{"compound": "rhombohedral dibismuth triselenide", "system": "+3% biaxial strain in the (0001) plane, other dimensions held", "method": "GFN1-xTB (tight binding)", "remark": "without LO-TO splitting", "highest Γ-point phonon frequency [1/cm]": 202, "experimental value": "unstrained Bi2Se3 (R-3m): highest zone-centre phonon 173 cm⁻¹ (Raman)"}
{"compound": "Ba2NiWO6", "space_group": "Fm-3m", "method": "MACE-MPA-0 (machine-learned potential)", "average volume per atom [Å3/atom]": 13.8, "experimental value": "volume 13.11 Å³/atom (diffraction)"}
{"compound": "Bi3 Sb1 Te6", "system": "sheet, +1% biaxial strain in its plane", "method": "PBEsol", "calculated minimum direct band gap [eV]": 1.099}
{"compound": "PbHfO3 (lead hafnium oxide)", "space_group": "R3m, rhombohedral", "method": "PET-OMat-S (machine-learned potential)", "average volume per atom [Å3/atom]": 14.6, "experimental value": "PbHfO3 (Pbam): volume 14.10 Å³/atom (100 K, diffraction)"}
{"compound": "Ga1 N1 W3", "space_group": "Pm-3m, cubic", "system": "-2.4% uniaxial strain along [001]", "method": "PBEsol", "DOS near EF (about ±0.2 eV) [states/eV per atom]": 0.462, "strain energy [meV atom⁻¹]": 13.69, "uniaxial stress (tension positive) [GPa]": -13.72}
{"compound": "2H-copper aluminum dioxide", "space_group": "P6_3/mmc, hexagonal", "method": "r²SCAN", "average volume per atom [Å3/atom]": 9.9, "experimental value": "volume 9.99 Å³/atom (diffraction)"}
{"compound": "HfZrC2", "space_group": "Cm", "method": "r²SCAN", "average volume per atom [Å3/atom]": 12.8}
{"compound": "CsCl-type YRh", "system": "-2.25% uniaxial strain along [001]", "method": "LDA", "remark": "without LO-TO splitting", "highest Γ-point phonon frequency [1/cm]": 152}